crystal	space group	system	functional	remark	result	observed
tetragonal Rh2Ni2AsP	P4mm, #99	-	DFT-LDA	-	calculated band-gap energy 0.00 eV	-
beta-MoB	Cmcm, #63	biaxially strained by +3.6% in the (100) plane, cell otherwise fixed	MACE-MPA-0 (machine-learned potential)	without LO-TO splitting	highest Γ-point phonon frequency 535 cm⁻¹	-
triclinic HfScAu8Zn2	P-1, #2	-	HSE03	-	calculated band-gap energy 0.00 eV	-
tetragonal Tl3Cd2Cl7	I4/mmm, #139	-	SevenNet-0 (machine-learned potential)	-	wavenumber of the lowest-lying optical phonon at the Brillouin zone centre (negative if imaginary) -27.22 cm⁻¹	-
cubic ZnPd2Cu	Fm-3m, #225	ε_biax = +1.6% in the (110) plane	DFT (PBEsol)	-	average volume per atom 13.5 A^3/atom	-
monoclinic Cs2YSbTe4	P2/m, #10	-	PET-OMat-S (machine-learned potential)	-	average volume per atom 40.5 A^3/atom	-
chalcopyrite ZnSnAs2	I-42d, #122	-	r2SCAN meta-GGA	-	average volume per atom 25.3 A^3/atom	volume 25.04 Å³/atom (diffraction)
monoclinic CsRbLi3Br5	Cm, #8	-	DFT (PBEsol)	-	wavenumber of the lowest-lying optical phonon at the Brillouin zone centre (negative if imaginary) 35.70 cm⁻¹; mean clamped-ion dielectric constant 2.975; static refractive index n(0) averaged over directions 1.725	-
monoclinic LaSeO3F	P2_1/m, #11	-	r2SCAN+D4	-	ΔEf -2.56 eV/atom	-
tetragonal MoSi2C3	I-4m2, #119	-	DFT (PBEsol)	-	average volume per atom 11.2 A^3/atom	-
rhombohedral ScNaS2	R-3m, #166	-	DFT (PBEsol)	doubtful	mean clamped-ion dielectric constant 5.726; static refractive index n(0) averaged over directions 2.393	-
trigonal Ti3Ta2NbC6	P-3m1, #164	-	mBEEF	-	density of states within about 0.4 eV of the Fermi energy 0.288 states/eV per atom	-
tetragonal In2NAs	P-4m2, #115	ε_biax = -2.4% in the (001) plane	DFT (PBEsol)	doubtful	resistivity ρ at 300 K 151.4 μΩ cm	-
tetragonal MgGa2Te4	P-42m, #111	-	r2SCAN meta-GGA	-	wavenumber of the lowest-lying optical phonon at the Brillouin zone centre (negative if imaginary) 57.94 cm⁻¹; orientation-averaged phonon thermal conductivity at room temperature 6.407 W m⁻¹ K⁻¹; κph(300 K) perpendicular to the c axis 7.649 W m⁻¹ K⁻¹; lattice contribution to the c-axis thermal conductivity at room temperature 3.921 W m⁻¹ K⁻¹; lattice thermal conductivity (κxx + κyy + κzz)/3 at room temperature with one isotope per element 6.610 W m⁻¹ K⁻¹	-
NbPdAl	P63/mmc	-	optB86b-vdW	-	density of states within about 0.2 eV of the Fermi energy 0.729 states/eV per atom	-
cubic Ba2LaSbO6	Fm-3m, #225	-	r2SCAN meta-GGA	without LO-TO splitting	highest Γ-point phonon frequency 750 cm⁻¹	-
CdZn4Te5	P3m1	-1% biaxial strain in the (0001) plane	DFT (PBEsol)	-	average volume per atom 28.7 A^3/atom	-
TiW3	P4/nmm	-	r2SCAN meta-GGA	-	average volume per atom 16.1 A^3/atom	-
monoclinic CsK2RbAu2P2	Pm, #6	ε_biax = +2% in the (001) plane	r2SCAN meta-GGA	without LO-TO splitting	highest Γ-point phonon frequency 303 cm⁻¹	-
rhombohedral InSe	-	-	PET-MAD-S 1.6 (machine-learned potential)	doubtful: it includes the strain energy of another functional's geometry	ΔEf -0.68 eV/atom	formation enthalpy -118 kJ/mol (rhombohedral, 298 K)
rhombohedral YInCO	R-3m, #166	-	DFT (PBEsol)	without LO-TO splitting	highest Γ-point phonon frequency 576 cm⁻¹	-
tetragonal MgScRh	I4mm, #107	-	r2SCAN+rVV10	doubtful	density of states within about 0.2 eV of the Fermi energy 0.246 states/eV per atom; average Fermi velocity 2.727 10⁵ m/s; Drude plasma frequency for light polarized along c 2.048 eV; c-axis resistivity–mean free path product 45.43 10⁻¹⁶ Ω m²	-
tetragonal Ir2RhCu	I-4m2, #119	-	SevenNet-0 (machine-learned potential)	-	wavenumber of the lowest-lying optical phonon at the Brillouin zone centre (negative if imaginary) 112.6 cm⁻¹	-
orthorhombic HgZn5Te6	C222, #21	-	Stillinger-Weber (force field)	-	wavenumber of the lowest-lying optical phonon at the Brillouin zone centre (negative if imaginary) 56.27 cm⁻¹	-